DFT results

Within hybrid DFT (HSE06), Ta₃NbRh₄In₂ (Amm2) (+1.6% biaxial strain in the (010) plane) is found to have a volume per atom of 17 A^3/atom.

tin ditelluride (P2₁/c) was studied in rVV10, where its volume per atom equals 37 A^3/atom.

KYTe₂ (R3m) was studied in DFT (r2SCAN), where its volume per atom equals 36 A^3/atom.

K₂SrSiO₄ (I4̄2m) was studied in hybrid DFT (HSE06), where its volume per atom equals 17 A^3/atom.

Within DFT (r2SCAN), PdNi2AgCu2 (Cmmm) is found to have a volume per atom of 15 A^3/atom.

When CdIn2Te4 (I-4) is measured, the volume is 34.10 Å³/atom (diffraction). cadmium indium telluride (I4/m) was studied in DFT-PBEsol, where its volume per atom equals 34 A^3/atom.

ZrRuCl6 (P31m) was studied in rVV10, where its volume per atom equals 25 A^3/atom.

Within DFT (r2SCAN), Cd₂Mg₂S₃Se (R3m) is found to have a volume per atom of 25 A^3/atom.